Within GGA-PBEsol, the V_Ta⁰ defect (11-fold site) in Ta5Al3 (space group No. 69) (32-atom simulation cell, Al-rich chemical potentials) is found to have an energy of formation of 2.6 eV.

The Sb_Te defect in KTlTe2 (space group No. 140) (on 1 of 16 sublattice sites) was studied in GGA-PBEsol, where its substitution energy equals 1.4 eV.

Within MS-PBEl, the V_Ta⁰ defect (site 1 of 3) in TiTa3Nb2C3 (space group No. 156) (36 atoms per supercell) is found to have a density of states N(E) averaged over approximately E_F ± 0.4 eV of 0.558 states/eV per atom.

A (100) slab of CaPtGeSi2 (space group No. 107) (thickness t = 10.7 Å) was studied in HSE (remark: doubtful: it includes the strain energy of another functional's geometry), where its surface energy γ equals 0.9 J/m².

P substituting for S in Rh3Bi2S2 (space group I213) (1 in 8) was studied in HSE (remark: doubtful: the cells may differ in a second way, such as a distortion that only some of them made, so their differences needn't come from the stated change), where its density of states N(E) averaged over approximately E_F ± 0.4 eV equals 0.336 states/eV per atom.

Within rSCAN, Tl2InN3O6 (space group No. 5) is found to have a hole effective mass (harmonic mean over directions) of 1.620 mₑ.

Within MACE-MPA-0+D3(BJ) (machine-learned potential), CaPb2O5 (space group P-1) is found to have a formation energy from the elements of -1.6 eV/atom.

Within HSEsol, a (001) slab of Ti4NiAl7 (space group No. 71) (thickness t = 12.0 Å) (remark: doubtful: it includes the strain energy of another functional's geometry) is found to have a surface energy γ of 2.0 J/m².

Within HSEsol+SOC, the (110) surface of CaY2Cu (space group P4/mmm) (12.4 Å film) is found to have a theoretical bandgap energy of 0.0 eV.

Ga substituting for Zn in Sr3CoZnO6 (space group R-3c) (1 in 4) was studied in r²SCAN, where its density of states N(E) averaged over approximately E_F ± 0.4 eV equals 0.266 states/eV per atom, its degree of spin polarisation around E_F equals -91.61 %, its net magnetic moment of the simulation cell (spin only) equals 3 μ_B and its maximum atom-resolved spin moment equals 0.683 μ_B.

A (010) slab of Rb2LiVS4 (space group No. 70) (thickness t = 13.0 Å) was studied in GGA-PBEsol, where its conduction band minimum below the vacuum level equals 3.9 eV.

ScAl3As4S16 (space group I-4) was studied in r²SCAN, where its formation energy from the elements equals -0.6 eV/atom.

When bulk UCu2Si2 (I4/mmm) is measured, the band gap is 0 eV (a metal, no gap). A (100) slab of UCu2Si2 (space group No. 139) (thickness t = 3.9 Å) was studied in HSE, where its theoretical bandgap energy equals 0.0 eV.

A (11-20) slab of NbPtGe (space group No. 187) (thickness t = 10.8 Å) was studied in HSE, where its density of states N(E) averaged over approximately E_F ± 0.2 eV equals 0.452 states/eV per atom.

The Sb_S defect (next to 6 Mg) in MgPbSSe (space group No. 187) (on 1 of 8 sublattice sites) was studied in GGA-PBEsol, where its substitution energy equals 2.9 eV.

Within HSE06+D3, a 2D form of W2S2SeTe (space group No. 8) (number of layers: 2) is found to have a mean nearest-neighbor separation of 2.464 angstrom, a height difference Δz between the highest and lowest atoms of 10.19 angstrom and an avg. interlayer spacing of 6.716 angstrom.